DFT results

We ran MVS on Rb4HCl3 in Pm-3m and found that its directionally averaged hole effective mass (harmonic mean) is 2.083 m_0.
When Pb4Ge3Sn in R3m is calculated with r²SCAN, the formation energy from the elements is 0.19 eV per atom.
When hexagonal Ti6AgGa in P-6m2, no. 187 is calculated with PBEsol (remark: doubtful), the electrical resistivity at 300 K is 165.4 micro-ohm cm.
When rhombohedral KInC2O6 in R-3, no. 148 (biaxially strained by +0.8% in the (0001) plane) is calculated with r²SCAN, the cell volume per atom is 13.2 Å^3/atom.
We ran HSE06 on orthorhombic Ag2CdGeS2Se2 in Fmm2, no. 42 (lattice fixed to that of Ag2CdSiS2Se2) and found that its theoretical energy gap is 1.25 eV.
When monoclinic Cs2RbTlPd2S4 in Cm, no. 8 ([001]–[010] shear strain: +3.38%) is calculated with r²SCAN, the total energy per atom referenced to zero strain is 2.273 meV atom⁻¹ and the τ_shear is 0.758 GPa.
We ran G0W0+BSE on tetragonal Al2TeSe4 in I4/m, no. 87 (-3% uniaxial strain parallel to [110]) (remark: doubtful: the k-mesh, or the interpolation on it, may be too coarse) and found that its binding energy of the first direct exciton is 0.366 eV.
We ran PBEsol on orthorhombic La2AlSi in Amm2, no. 38 and found that its min. optical phonon freq. at Γ (imag. as negative) is 89.13 cm^-1, its λep is 0.577 and its conduction-electron mean free path at room temperature is 2.621 nm.
When tetragonal LaHfRh2 in P4/mmm, no. 123 is calculated with HSE06, the bulk modulus is 129 GPa.
We ran PBEsol on trigonal BaTiP2O8 in P-3m1, no. 164 and found that its me* is 1.10 m_0.
We ran r²SCAN on rhombohedral BiGaF6 in R-3, no. 148 (biaxially strained by -1% in the (11-20) plane) and found that its theoretical minimum direct band gap is 5.662 eV.
When rhombohedral SrSe in R3m, no. 160 is calculated with PBEsol, the cell volume per atom is 30.0 Å^3/atom. As measured, SrSe (Fm-3m) has a volume of 30.23 Å³/atom (diffraction).
When Ta4ZnAlN2 in P-6m2 (on the lattice of V4ZnAlN2) is calculated with HSE06, the average DOS within approximately ±0.2 eV of the Fermi level is 0.258 states/eV per atom.
When tetragonal ordered Ba0.25Sr0.75S in P4/mmm, no. 123 is calculated with rSCAN (remark: doubtful), the me* is 0.44 m_0.
We ran LDA on monoclinic SrMg2Zr3N6 in C2/m, no. 12 and found that its directionally averaged hole effective mass (harmonic mean) is 0.445 m_0 and its ΔE_mix vs. R-3m SrZrN2 and R-3m MgZrN2 is 89.92 meV atom⁻¹.
When LiLa2CuO2S2 in P-4m2 (+0.8% biaxial strain in the (100) plane) is calculated with SevenNet-0 (machine-learned potential), the cell volume per atom is 17.5 Å^3/atom.
We ran r²SCAN on monoclinic ordered Mg0.8Hg0.2O in C2/m, no. 12 and found that its directionally averaged hole effective mass (harmonic mean) is 2.329 m_0.
When AlAs (biaxially strained by +1% in the (111) plane) is calculated with r2SCAN+D4, the total energy per atom referenced to zero strain is 2.437 meV atom⁻¹ and the average in-plane stress (tensile positive) is 1.698 GPa.
We ran PBEsol on triclinic Cs2Se2O5 in P1, no. 1 and found that its length of lattice vector b is 6.086 Å, its lattice parameter c is 7.996 Å, its D_calc is 3.612 g/cm3, its average nearest-neighbor distance ⟨dNN⟩ is 1.976 Å and its average bond length from Se to its 2 closest atoms is 1.669 Å.
When tetragonal Co3CuAl2 in P4mm, no. 99 is calculated with LDA, the net magnetic moment μ is 0.40 μ_B/atom.
We ran SG4 on tetragonal SiPtO4 in I4_1md, no. 109 and found that its me* is 0.53 m_0.
We ran r²SCAN on Heusler MnCo2Si in Fm-3m, no. 225 (+1% equibiaxial strain in (001), other strain components zero) and found that its net magnetic moment μ is 1.25 μ_B/atom. Measurements on unstrained MnCo2Si (L2_1 Heusler, Fm-3m) find a saturation moment per atom of 1.23 μB.
When Al7As2Sb5 in R3m (+2% uniaxial strain along [11-20]) is calculated with LDA, the theoretical energy gap is 0.24 eV.
When trigonal ordered Sn0.5Ge0.5 in P3m1, no. 156 is calculated with PET-OMat-S (machine-learned potential) (remark: without LO-TO splitting), the highest-frequency Γ mode without LO–TO splitting is 224 cm^-1.